{"compound": "WNbCN", "space_group": "Pmm2", "method": "r2SCAN+SOC", "theoretical band gap Eg [eV]": 0.00}
{"compound": "Bi4P2Te5Se", "space_group": "P3m1", "system": "+2% (10-10) biaxial strain", "method": "PBE+D3(BJ)", "theoretical band gap Eg [eV]": 0.00}
{"compound": "BN", "space_group": "Fmm2", "system": "+1% uniaxial strain along [010]", "method": "LDA", "theoretical band gap Eg [eV]": 3.27, "measured": "unstrained BN (hexagonal, P63/mmc): band gap 6.4 eV (approximate)"}
{"compound": "AlGa2N3", "space_group": "Imm2", "system": "+0.5% biaxial strain in the (001) plane", "method": "PBE0@PBE", "theoretical band gap Eg [eV]": 4.40, "measured": "AlGa2N3 (alloy, P63mc): band gap 4.09 eV (film, photoluminescence peak)"}